ordered Sc0.5Ga0.5N (space group No. 166), with the lattice vectors of ScInN2; GGA-PBE; hole effective mass (harmonic mean over directions): 0.604 m₀
ordered Sc0.25Ga0.25Al0.5N (space group No. 99), under uniaxial strain of +1% in the [001] direction; PET-MAD-S 1.6 (machine-learned potential); volume: 9.4 A^3/atom
Al3NP2 (space group P3m1); GGA-PBEsol (remark: without LO-TO splitting); ω_max(Γ): 667 cm⁻¹
wurtzite ZnS; GGA-PBEsol; softest optical mode frequency at q = 0 (negative if unstable): 68.74 cm⁻¹; average κ_L at 300 K: 42.08 W/m-K; lattice thermal conductivity perpendicular to the c axis at 300 K: 41.87 W/m-K; c-axis lattice thermal conductivity at 300 K: 42.50 W/m-K; isotropic average of the lattice thermal conductivity tensor at 300 K in the absence of isotopic disorder: 48.07 W/m-K [observed: ZnS (F-43m): thermal conductivity 27 W/(m K) (300 K); ZnS (phase not stated): thermal conductivity 0.27 W/(cm K), or 27 W/(m K) (300 K, pulse method); ZnS (wurtzite, P63mc): thermal conductivity 27 W/(m K) (in the basal plane)]
Mo2Nb (space group No. 139); GGA-PBEsol; bulk modulus K: 249 GPa
PtRu3 (space group No. 187), with the lattice vectors of Ru3Cu; GGA-PBEsol; in-plane ρλ product: 5.038 10⁻¹⁶ Ω m²; bulk resistivity × MFP, c direction: 10.31 10⁻¹⁶ Ω m²
C15 V2Ta; GGA-PBE; electronic DOS in a window of about ±0.2 eV centered on the Fermi energy: 1.296 states/eV per atom
rock-salt CaS (space group No. 225), ε_biax = +1.6% in the (111) plane, all other strains zero; GGA-PBEsol; strain energy: 4.537 meV atom⁻¹; average in-plane stress (tensile positive): 2.188 GPa
PtRuZrSi2 (space group No. 119); GGA-PBEsol; ΔE_f: -0.92 eV per atom
ScGaAlN3 (space group P3m1); DFT-LDA; hole effective mass (harmonic mean over directions): 0.690 m₀; shear modulus (VRH average): 166.4 GPa; Young's modulus (Voigt–Reuss–Hill average): 410.1 GPa; elastic stiffness c11: 511.6 GPa; elastic stiffness c12: 143.9 GPa
zinc-blende AlP (space group F-43m), +2% biaxial strain in the (001) plane; GW (G0W0@PBE); calculated band-gap energy: 2.10 eV [observed: unstrained AlP (F-43m): band gap 2.45 eV (300 K, indirect absorption edge)]
TaW2C3 (space group No. 187); r2SCAN meta-GGA (remark: without LO-TO splitting); ω_max(Γ): 717 cm⁻¹
TiZr3N4 (space group P4/mmm); GGA-PBEsol; density ρ: 6.956 g/cm^3; average distance from each atom to its closest neighbor: 2.183 angstrom; lattice constant a: 3.177 angstrom; lattice constant c: 8.932 angstrom; mean Ti-site bond distance (CN = 6): 2.218 angstrom
Tl2SiF6 (space group No. 225); GGA-PBEsol; elastic stiffness c44: 5.98 GPa; polycrystalline Poisson's ratio ν (Hill average): 0.384; isotropic aggregate V_P: 2.316 km s⁻¹; transverse sound velocity v_t of the polycrystalline aggregate: 1.004 km s⁻¹; elastic Debye temperature θ_D: 132.7 K
marcasite FeS2; PET-OMat-S (machine-learned potential); volume: 13.6 A^3/atom [observed: volume 13.61 Å³/atom (diffraction)]
TaNbMoP3 (space group P-6); PBE+rVV10L; volume: 15.4 A^3/atom